Simulation summary

CdCu5As2S6Se2 in P1, No. 1, closely spaced dopants by HSE06 => density of states within about 0.4 eV of the Fermi energy 0.179 states/eV per atom
Ti-Ni compound Ti3Ni5 in P4/mmm, No. 123 by r2SCAN => mean atomic volume 12.5 Å^3/atom
HfZr4MoN6 (hafnium zirconium molybdenum nitride) in Pm, No. 6, neutral Mo antisite on the Zr site (MoZr) (site 2 of 4), 24-atom simulation cell by r2SCAN => density of states within about 0.4 eV of the Fermi energy 0.429 states/eV per atom
ordered In0.875Ga0.125Te0.25Se0.75 in Pm, No. 6 by rVV10 => calculated HOMO-LUMO energy gap ΔE_HL 0.047 eV
CsVS3 (cesium vanadium sulfide), film, in (100) orientation,, around 10 Å in thickness, indices relative to the ordered structure's axes, outermost S exchanged for O by r2SCAN (remark: doubtful) => electron affinity (EA) 3.43 eV
Sr2MgIr3Sb4 (strontium magnesium iridium antimonide) in C222, No. 21, substitutional Ru impurity at the Ir site (RuIr) (4-fold site), 1 out of 9 by r2SCAN => lattice constant a 6.513 Å, length of lattice vector b 6.519 Å, c-axis length 10.91 Å, average bond length at the dopant site (4 nearest neighbors) 2.745 Å, relative change in volume per atom 0.143 %
Pd4Ag5 in I4/mmm, (001) surface, 4.0 Å film by PBEsol => electron work function 4.85 eV
K2UO4 in I4/mmm by r2SCAN+D3(BJ)-ATM => formation energy per atom -2.87 eV per atom [experimental value: formation enthalpy -1920.7 kJ/mol (298.15 K, solution calorimetry)]
SiP2, two-dimensional crystal by r2SCAN+D3(BJ) => electron affinity (EA) 4.18 eV
Sc-Ta-Ru-Fe compound ScTaRuFe in F-43m, No. 216, substitutional Nb impurity at the Ta site (NbTa), 1 out of 8 by PBEsol (remark: doubtful) => density of states within about 0.4 eV of the Fermi energy 0.400 states/eV per atom
Al4NPAs2 in Pmm2, No. 25, neutral vacancy on the As sublattice (VAs), 32-atom host supercell, chemical potentials taken from the elemental phases by HSE06 (remark: doubtful: it includes the strain energy of another functional's geometry) => formation enthalpy 3.09 eV
RuCo2PtSi2 (ruthenium cobalt platinum silicide) in P4mm, No. 99 by PBEsol => total magnetic moment per atom 0.12 μ_B/atom
Ca3MgO4 (calcium magnesium oxide) in Cmmm, No. 65, substitutional Se impurity at the O site (SeO) (next to 5 Ca and 1 Mg), 1 out of 16 by SCAN+rVV10 => calculated largest gap near E_F 3.831 eV, calculated HOMO-LUMO energy gap ΔE_HL 3.831 eV
In3AsS3 in Cm, No. 8 by r2SCAN+rVV10 => calculated E_gap 0.74 eV
ordered Mg0.5Zn0.5O (100) in P-4m2, No. 115, 4.9 Å thick layer by HSE06 => calculated minimum direct energy gap 3.642 eV [experimental value: Mg0.5Zn0.5O (alloy, P63mc): band gap 4.5 eV (film)]
Sn4S3Se4Te in Pm, neutral Sn vacancy (next to 4 S and 2 Se), 24-atom cell by r2SCAN+D3(BJ) => average outward movement of the atoms coordinating the defect site 0.116 Å, maximum change in position of a host atom 1.451 Å
NbMo3S3Se5 in Cm, No. 8 by HSE06+D3(BJ) => density of states within about 0.4 eV of the Fermi energy 0.226 states/eV per atom
VCl3 in R-3, sheet, 1 layer by vdW-DF2 => total magnetic moment per atom 0.50 μ_B/atom
CaSb2F12 in C2, No. 5, two-dimensional crystal, 1-layer by r2SCAN+D3(BJ) => formation energy per atom -2.84 eV per atom
ordered In0.125Ga0.875As0.125Sb0.875 in R3m, No. 160, neutral vacancy on the Ga sublattice (VGa) (site 2 of 7), 48-atom simulation cell by HSE06 => calculated HOMO-LUMO energy gap ΔE_HL 0.000 eV
Ti3SnC (titanium tin carbide) in C2/m, No. 12, substitutional vanadium impurity at the Ti site (site 2 of 2), 1 out of 18 by PBEsol => density of states within about 0.4 eV of the Fermi energy 0.980 states/eV per atom
Sr2ZnNAs in P21/m, No. 11 by PBEsol => calculated minimum direct energy gap 0.799 eV
W3MoC4 in P-6m2, neutral Mo vacancy, 32-atom cell, from the pure elements by rev-vdW-DF2 (remark: doubtful: it includes the strain energy of another functional's geometry) => formation enthalpy 6.21 eV
ordered Cd0.5Hg0.5Te in P21/c, No. 14, two-dimensional crystal, 2-layer slab by HSE06+D3(BJ) => calculated minimum direct energy gap 1.490 eV, directionally averaged hole effective mass (harmonic mean) 0.273 m₀